First-principles data

Cs5CuSb2 [R-3m, #166] by r2SCAN+D3(BJ) → calculated energy gap 1.3 eV
CaPbSSe [R3m, #160] by HLE17 → calculated energy gap 2.4 eV
In6N5As [P31m, #157] by hybrid DFT (HSE06) → calculated energy gap 0.4 eV
NbTa5C6 [P-3m1, #164] by hybrid DFT (HSE06) → calculated energy gap 0.0 eV
AlSnTe3 [P-31m, #162] by LDA (VWN) → calculated energy gap 0.4 eV
RbAgSe [P63/mmc, #194], lattice fixed to that of RbAgS by evGW@r2SCAN → calculated energy gap 1.1 eV
Zr3IrCuNiAl3 [P-6] by hybrid DFT (HSE06) → calculated energy gap 0.0 eV
AgSnGaF6 [P312, #149] by DD-RSH-CAM → calculated energy gap 6.2 eV
La2CuAl7 [P4mm, #99] by HISS → calculated energy gap 0.0 eV
LiCu3 [Pm-3m, #221], [110], [001] shear strain component = +3.6% by DFT (r2SCAN) → calculated energy gap 0.0 eV
CaV2PdO8 [P-3, #147] by HISS → calculated energy gap 4.2 eV
Ba2InO3F [P4/nmm, #129], +2% biaxial strain parallel to (001), zero out-of-plane strain by DD-PBE0 → calculated energy gap 4.5 eV; vs expt.: unstrained Ba2InO3F (P4/nmm): band gap = 4.28 eV (powder, diffuse reflectance)